{"compound": "rock-salt aluminium nitride", "experiment": "AlN (P63mc): shear modulus = 127 GPa (typical polycrystalline ceramic, density 3.23 g/cm3), Young's modulus = 308 GPa (298 K)", "method": "DFT (PBEsol)", "shear modulus (Hill average) [GPa]": 228.4, "Young's modulus (Hill average) [GPa]": 531.6, "energy relative to the wurtzite structure [meV/atom]": 103.6}
{"compound": "Co3Cu3Sb2", "space_group": "P-4m2", "method": "r2SCAN meta-GGA", "remark": "doubtful", "volume [Å³/atom]": 13.6}
{"compound": "HfWS3Se", "space_group": "P3m1", "method": "DFT-LDA", "formation energy [eV/atom]": -1.11}
{"compound": "Ru2CoNi2Si10", "space_group": "R3m", "system": "at 12 GPa", "method": "r2SCAN meta-GGA", "lattice constant a [Å]": 3.740, "lattice constant c [Å]": 47.62, "density [g/cm³]": 5.693, "mean distance to the nearest neighbour [Å]": 2.278, "shortest distance from Co to its first shell of neighbours [Å]": 2.217, "longest distance from Co to its first shell of neighbours [Å]": 2.297}
{"compound": "TlInS2-III", "space_group": "P63/mmc", "system": "-1% biaxial strain in the (11-20) plane", "method": "DFT (PBEsol)", "remark": "without LO-TO splitting", "highest zone-center phonon frequency [cm-1]": 280}
{"compound": "face-centered cubic elemental ruthenium", "experiment": "Ru (P63/mmc): volume = 13.57 Å³/atom (diffraction)", "method": "rSCAN", "volume [Å³/atom]": 13.5}
{"compound": "InGaZnO4", "space_group": "R3m", "method": "PET-OMat-S (machine-learned potential)", "volume [Å³/atom]": 12.2}
{"compound": "Ga2Al4PAs5", "space_group": "Cm", "method": "GFN1-xTB (tight binding)", "shear modulus (Hill average) [GPa]": 30.71, "Young's modulus (Hill average) [GPa]": 79.54, "Poisson's ratio (Hill average)": 0.295, "Vickers hardness (empirical estimate) [GPa]": 4.638, "longitudinal speed of sound in a polycrystal [km/s]": 5.094, "transverse speed of sound in a polycrystal [km/s]": 2.748}
{"compound": "CdSiMoO6", "space_group": "P312", "method": "PET-MAD-S 1.6 (machine-learned potential)", "elastic constant C44 [GPa]": 36.58, "Poisson's ratio (Hill average)": 0.332, "longitudinal speed of sound in a polycrystal [km/s]": 6.360, "transverse speed of sound in a polycrystal [km/s]": 3.187, "elastic Debye temperature [K]": 476.0}
{"compound": "ordered PtSe0.25S1.75", "system": "2D sheet", "method": "GFN1-xTB (tight binding)", "mean electron effective mass [m_e]": 0.85}
{"compound": "TiCu", "space_group": "P3m1", "method": "r2SCAN meta-GGA", "density of states within about 0.2 eV of the Fermi level [states/eV per atom]": 0.979}
{"compound": "AuCu3-type ScIn3", "method": "rSCAN", "density of states within about 0.2 eV of the Fermi level [states/eV per atom]": 0.488}
{"compound": "Cu2AsBr", "space_group": "R3m", "method": "r²SCAN+rVV10", "density of states within about 0.2 eV of the Fermi level [states/eV per atom]": 0.308, "mean Fermi velocity [10⁵ m/s]": 5.569}
{"compound": "ZrPtSe4", "space_group": "P-3m1", "method": "GFN1-xTB (tight binding)", "remark": "doubtful: it relaxed to a cell whose proportions differ from the given one's by over 8%", "density of states within about 0.2 eV of the Fermi level [states/eV per atom]": 0.369, "elastic constant C11 [GPa]": 107.5, "elastic constant C12 [GPa]": 46.65, "elastic constant C13 [GPa]": 40.82, "elastic constant C33 [GPa]": 72.98, "elastic constant C44 [GPa]": -13.05}
{"compound": "IrPtGeSi", "space_group": "Pm", "system": "(001) in-plane biaxial strain of -3%", "method": "BLYP", "calculated band gap [eV]": 0.00}
{"compound": "ZrMoS4", "space_group": "P-6m2", "method": "r²SCAN+rVV10", "elastic constant C44 [GPa]": 8.16, "Poisson's ratio (Hill average)": 0.287}
{"compound": "CSi7", "space_group": "R3", "method": "GFN1-xTB (tight binding)", "volume [Å³/atom]": 17.3}
{"compound": "dicobalt silicide (Co2Si)", "space_group": "Pnma", "system": "alternating spin-up and spin-down (010) planes", "method": "DFT-LDA", "net magnetic moment [μB/atom]": 0.00}
{"compound": "ordered TaGe0.5Sn0.5", "space_group": "P3m1", "method": "PET-MAD-S 1.6 (machine-learned potential)", "volume [Å³/atom]": 22.5}
{"compound": "PbSi6C7", "space_group": "I-4m2", "method": "PET-OMat-S (machine-learned potential)", "shear modulus (Hill average) [GPa]": 150.4, "Young's modulus (Hill average) [GPa]": 355.1, "elastic constant C11 [GPa]": 425.8, "elastic constant C12 [GPa]": 21.80, "elastic constant C13 [GPa]": 111.2, "elastic constant C33 [GPa]": 326.8}
{"compound": "Mn2In2Al", "space_group": "Cmce", "method": "DFT (PBE)", "lattice constant a [Å]": 5.554, "lattice constant b [Å]": 18.62, "lattice constant c [Å]": 6.755}
{"compound": "cubic SrHfO3", "space_group": "Pm-3m", "system": "at 6 GPa", "experiment": "SrHfO3 (Pnma): band gap = 6.1 eV (film, spectroscopic ellipsometry)", "method": "GW (G0W0 from PBE)", "calculated smallest direct gap [eV]": 5.871}
{"compound": "Na2Li2OS", "space_group": "R-3m", "method": "MACE-MPA-0 (machine-learned potential)", "lowest optical phonon at the zone centre (negative if imaginary) [cm⁻¹]": -211.6}
{"compound": "CuGaSeTe", "space_group": "I2_12_12_1", "system": "(001) in-plane biaxial strain of +2%", "method": "DFT-LDA", "lowest optical phonon at the zone centre (negative if imaginary) [cm⁻¹]": 59.32}
{"compound": "Ba2LaNbO6", "space_group": "Fm-3m", "experiment": "a = 8.592 Å (cubic)", "method": "DFT (PBE)", "density [g/cm³]": 5.973, "mean distance to the nearest neighbour [Å]": 2.262, "lattice constant a [Å]": 8.750, "mean distance from the La site to its 6 nearest neighbours [Å]": 2.368}
{"compound": "Ni2In-type Mn2Sn", "method": "DFT-LDA", "calculated band gap [eV]": 0.00}
{"compound": "Al2TaNbO8", "space_group": "Cm", "method": "r²SCAN+rVV10", "remark": "doubtful: it includes the strain energy of another functional's geometry", "formation energy [eV/atom]": -3.19}
{"compound": "HfZrNb2N4", "space_group": "Pmm2", "method": "r2SCAN meta-GGA", "formation energy [eV/atom]": -1.62}
{"compound": "Ba2ZrS4", "space_group": "I4/mmm", "system": "(001) in-plane biaxial strain of -1%", "method": "DFT (PBEsol)", "energy relative to the unstrained cell [meV/atom]": 2.501, "mean in-plane stress, positive in tension [GPa]": -1.453}
{"compound": "MgZn2Se3", "space_group": "P3m1", "method": "LDA (VWN)", "mean electron effective mass [m_e]": 0.11}
{"compound": "trigonal tellurium", "system": "-1.2% uniaxial strain parallel to [1-100]", "experiment": "unstrained Te (hexagonal (trigonal symmetry), P3121): density = 6.24 g/cm³ (298 K); unstrained Te (hexagonal A8, P3121): a = 4.457, c = 5.926 Å", "method": "DFT (PBEsol)", "lattice constant a [Å]": 4.262, "lattice constant c [Å]": 5.971, "density [g/cm³]": 6.719, "mean distance to the nearest neighbour [Å]": 2.905, "shortest distance from Te to its first shell of neighbours [Å]": 2.905, "longest distance from Te to its first shell of neighbours [Å]": 2.908}
{"compound": "SnGe3Si8", "space_group": "P3m1", "system": "-2.4% biaxial strain in the (0001) plane", "method": "r2SCAN meta-GGA", "calculated band gap [eV]": 0.00}